Calculated properties

Task: estimate the r2SCAN+rVV10 result for Au2HfSr (space group P4/mmm).
Answer: calculated band-gap energy 0.00 eV

Q: What does HSE06 give for Bi2ScO4Br (space group P4/mmm)?
A: The calculated band-gap energy is 2.58 eV.

Task: estimate the DSH+SOC result for LiLaPbSeTe2 (space group Cmcm).
Answer: calculated band-gap energy 1.56 eV

As measured, RbH (Fm-3m) has a band gap of 4.91 eV (powder, optical transmission).
Task: estimate the PBEsol result for rock-salt rubidium hydride.
Answer: calculated band-gap energy 2.69 eV

Q: What does r2SCAN give for BeCdSn2SbAs3 (space group Cm) (-3.6% biaxial strain in the (001) plane, other dimensions held)?
A: The calculated band-gap energy is 0.00 eV.

Task: estimate the HSE06+D3(BJ) result for TiHf2Te6 (space group P-3m1) ((0001) in-plane biaxial strain of +1%).
Answer: calculated band-gap energy 0.00 eV

Q: What does DD-RSH-CAM give for Sr2Ba2AsSbBr2 (space group P2/m)?
A: The calculated band-gap energy is 1.99 eV.

Task: estimate the MN12-SX result for AlB2N3 (space group Cmc21) (8 GPa).
Answer: calculated band-gap energy 5.91 eV

Task: estimate the HSE06 result for HgPtTaLi (space group F-43m).
Answer: calculated band-gap energy 1.33 eV

Q: What does HSE06 give for MgBa2B2O6 (space group R-3m)?
A: The calculated band-gap energy is 6.64 eV.

Q: What does PBEsol give for Zn4BaGeSi2 (space group P4/mmm)?
A: The calculated band-gap energy is 0.00 eV.

Q: What does HSE06 give for SrZnCdF6 (space group P312) (-1% biaxial strain in the (0001) plane)?
A: The calculated band-gap energy is 6.53 eV.

Q: What does HSE06 give for Pb4CGe3 (space group P-4m2) (+1.5% biaxial strain in the (001) plane)?
A: The calculated band-gap energy is 0.00 eV.

Task: estimate the DD-PBE0 result for CuSr2O2Cl (space group R-3m).
Answer: calculated band-gap energy 5.12 eV

Task: estimate the PBEsol result for PdF4 (palladium tetrafluoride) (space group Fdd2) ((001) in-plane biaxial strain of +2.4%).
Answer: calculated band-gap energy 0.78 eV

Q: What does PBEsol+U give for NiVSrAs2 (space group I-4m2)?
A: The calculated band-gap energy is 0.00 eV.